Calculated properties

trigonal Cs3F2Br (space group P-3m1) / DFT (r2SCAN) / ε(0): 7.6
zinc-blende BP / DFT (PBEsol) / ε(0): 9.5; vs expt.: static permittivity = 11
monoclinic Mg3CdS2Te2 (space group Pm), +0.75% (001) biaxial strain / DFT (PBEsol) (remark: doubtful) / ε(0): 8.7
AgCs2GaF6 (space group P-3m1) / DFT (r2SCAN) / ε(0): 5.9
tetragonal potassium cadmium zirconium oxide (K2CdZrO4) (space group I-4) / DFT (r2SCAN) / ε(0): 9.1
tetragonal GaCu2BTe4 (space group I-4), uniaxial strain ∥ [100]: -0.5% / DFT (r2SCAN) (remark: doubtful) / ε(0): 12.6
tetragonal LiNa2H2At (space group I4/mmm) / DFT (PBEsol) / ε(0): 12.8
monoclinic barium aluminum oxide (Ba2Al2O5) (space group C2/m) / DFT (r2SCAN) / ε(0): 17.3
monoclinic Ga2Na2OSe3 (space group C2) / r2SCAN+D4 / ε(0): 9.7
tetragonal beryllium magnesium sulfide (BeMg4S5) (space group I-4m2) / DFT (r2SCAN) / ε(0): 7.0
trigonal potassium iridium selenide (KIrSe2) (space group P-3m1) / DFT (PBEsol) (remark: doubtful) / ε(0): 12.0
monoclinic hafnium titanium oxide (Hf3TiO8) (space group C2/m) / DFT (r2SCAN) / ε(0): 72.3
tetragonal zinc indium aluminum sulfide (ZnInAlS4) (space group I-4), +3% biaxial (100) strain at constant perpendicular cell length / DFT (r2SCAN) / ε(0): 8.5
BaSrTe2 (space group R3m) / DFT (PBEsol) / ε(0): 11.6
rhombohedral scandium gallium aluminum nitride (Sc3GaAlN5) (space group R3m) / DFT (r2SCAN) / ε(0): 11.4
trigonal cesium yttrium tungsten oxide (CsYW2O8) (space group P-3m1) / DFT (PBEsol) / ε(0): 6.9
tetragonal potassium sodium vanadium oxide (KNa2VO4) (space group I-42m) / LDA+U / ε(0): 7.3
orthorhombic GeSiO4 (space group Cmmm) / DFT (PBEsol) / ε(0): 12.5
wurtzite BN / r2SCAN+D4 / ε(0): 6.8; vs expt.: BN (phase not stated): static permittivity = 4 (ceramic, at 1 MHz)
Mg3Hf2TiIr3Al3 (space group Imm2), +1.5% biaxial strain in the (001) plane, other dimensions held / DFT (PBEsol) (remark: doubtful) / ε(0): 40.2
tetragonal silver indium telluride (AgInTe2) (space group I-42m), +1% (110) biaxial strain / DFT (r2SCAN) / ε(0): 11.0; vs expt.: unstrained AgInTe2 (I-42d): static permittivity = 8.1 (300 K, E perpendicular to [111])
rhombohedral SrSiF (space group R-3m) / DFT (PBEsol) (remark: doubtful) / ε(0): 14.3
KCa2InBr6 (space group R3) / DFT (PBEsol) / ε(0): 9.3
orthorhombic Zn4CaSe4Te (space group Imm2), sheared by +4.5% between the [100] and [010] axes / DFT (r2SCAN) / ε(0): 9.8